* Sb2STe2 (No. 160), isolated sheet, layer count 3: DFT (LDA) (remark: doubtful) workfunction 4.22 eV; vs expt.: Sb2STe2 (R-3m): work function 5 eV (single crystal, (0001) face, two-photon photoemission)
* MnFe3 (No. 187): DFT (PBEsol) V/N 9.9 Å³/atom